Computed values

- RuPtCoAl3 [P4mm]: DFT-r2SCAN mean density of states in a window of roughly ±0.2 eV centred on E_F 0.286 states/eV per atom, spin polarization ratio near the Fermi energy 4.72 %, maximum local spin moment 0.644 μ_B
- orthorhombic BaYGe2 [Cmcm, No. 63]: DFT-HSE06 mean density of states in a window of roughly ±0.2 eV centred on E_F 0.604 states/eV per atom
- monoclinic Pb2ZnO2Cl2 [C2/m, No. 12]: r²SCAN+rVV10 electron effective mass m* 0.45 mₑ
- tetragonal ordered HgSe0.5Te0.5 [P-4m2, No. 115], P-4m2 order with 67% unlike pairs: MACE-MPA-0 (machine-learned potential) volume 34 Å³/atom
- wolframite-type NiWO4: WC volume 10 Å³/atom; vs measured: volume = 10.65 Å³/atom (diffraction)
- rhombohedral BaLaBiZrO6 [R3, No. 146]: BLYP volume 18 Å³/atom
- monoclinic C2As2F12N2Te4 [P21/c, No. 14], at 1 GPa: r²SCAN+D3(BJ) lattice constant a 6.428 angstrom, cell parameter along the b axis 10.26 angstrom, unit-cell parameter c 12.68 angstrom, crystal density 4.066 g/cm3, mean distance to the closest neighbouring atom 1.801 angstrom, minimum first-shell distance around C 1.155 angstrom
- monoclinic Na2VS2F [C2/m, No. 12], +2.25% shear strain between [010] and [100]: HISS strain energy E_s 1.059 meV/atom, stress in shear 0.916 GPa